Simulation summary

[DFT-r2SCAN] HfZrC2 in P4/mmm, tetragonal, on the lattice of ZrTaC2: phonon resistivity ρ_ph perpendicular to c at T = 300 K = 13.19 uOhm cm, c-axis resistivity due to electron-phonon scattering at 300 K = 12.30 uOhm cm, electron-phonon coupling strength λ = 0.164, electron mean free path λ (300 K) = 29.58 nm
[DFT-r2SCAN] NbTa2CN2 in P3m1, trigonal: D(E) averaged from about 0.2 eV below to about 0.2 eV above E_F = 0.392 states/eV per atom, orientationally averaged unscreened plasma frequency = 3.992 eV, intraband plasma energy for polarisation parallel to the basal plane = 4.792 eV, ω_p ∥ c = 1.375 eV, ⟨ρλ⟩ (orientational average) = 14.10 10⁻¹⁶ Ω m², in-plane ρλ product = 9.778 10⁻¹⁶ Ω m²
[MACE-MPA-0 (machine-learned potential)] Au2S in Pn-3m, cubic, +1% biaxial strain in the (001) plane: energy relative to the unstrained structure = -0.014 meV atom⁻¹, average in-plane normal stress (+ tensile, − compressive) = 0.008 GPa
[MACE-MPA-0 (machine-learned potential)] NiAs-type MgSe in P6_3/mmc, hexagonal: mean atomic volume = 21.1 A^3/atom
[DFT-PBE] PdCu in Pm-3m, cubic, on the lattice of BePd: avg. Fermi velocity v_F = 4.086 10⁵ m/s
[rigid-ion Morse (force field)] ZnMgO2 in R-3m, rhombohedral, +0.8% uniaxial strain along [1-100]: mean atomic volume = 9.3 A^3/atom
[r²SCAN+SOC] PdIrSi2 in P4/mmm, tetragonal: D(E) averaged from about 0.2 eV below to about 0.2 eV above E_F = 0.629 states/eV per atom, avg. Fermi velocity v_F = 4.961 10⁵ m/s
[DFT-PBEsol] antifluorite K2Te, -2% biaxial strain in the (001) plane: mean atomic volume = 42.9 A^3/atom [expt.: unstrained K2Te (Fm-3m): volume 45.15 Å³/atom (diffraction)]